DFT results

Within RPA@PBEsol, TaVSi3C5 in P3m1 (remark: doubtful: it includes the strain energy of another functional's geometry) is found to have a formation enthalpy of -0.1 eV per atom.
Within PET-MAD-S 1.6 (machine-learned potential), Au2SnBi in Cm is found to have a formation enthalpy of -0.1 eV per atom.
Mg6NAsBi2 in Fm-3m was studied in PBEsol, where its formation enthalpy equals -0.5 eV per atom.
Within HSE06, CdAl2O4 in P-42m is found to have a formation enthalpy of -2.5 eV per atom. Measurements on CdAl2O4 (Fd-3m) find a formation enthalpy of -1917 kJ/mol, or -2.838 eV/atom (298 K, Kubaschewski's thermochemical tables).
Within r²SCAN, ZrNbF6 in Fm-3m (remark: doubtful: a missing or small moment may come from starting with too little spin, or none) is found to have a formation enthalpy of -3.2 eV per atom.
Mg3Zn4S5Se2 in R3m was studied in PBEsol, where its formation enthalpy equals -1.0 eV per atom.
Within PBEsol, NdTeF in P4/nmm is found to have a formation enthalpy of -2.6 eV per atom.
A sheet of Ge4Se3Te was studied in PBEsol, where its formation enthalpy equals -0.1 eV per atom.
Within HSE06, Hf3Zr2RuN6 in P3m1 is found to have a formation enthalpy of -1.3 eV per atom.
Within optB88-vdW, rock salt HgSe in Fm-3m (initial structure: rock salt) is found to have a formation enthalpy of -0.1 eV per atom. In the lab, HgSe (F-43m) shows a formation enthalpy of -59.5 kJ/mol (298 K).
Within rVV10, W4S2Te3Se3 in Pm is found to have a formation enthalpy of -0.4 eV per atom.
Within r²SCAN+rVV10, MoNi3Si5 in P3m1 is found to have a formation enthalpy of -0.3 eV per atom.
InAgS in R-3m was studied in PBEsol, where its formation enthalpy equals 0.0 eV per atom.
Within r²SCAN, NbRh2Zn in Fm-3m is found to have a formation enthalpy of -0.5 eV per atom.
ScLi4Sn in F-43m was studied in r²SCAN-L, where its formation enthalpy equals -0.1 eV per atom.
Within MS2, PbSnTe2 in Pmmm (remark: doubtful: it includes the strain energy of another functional's geometry) is found to have a formation enthalpy of -0.3 eV per atom.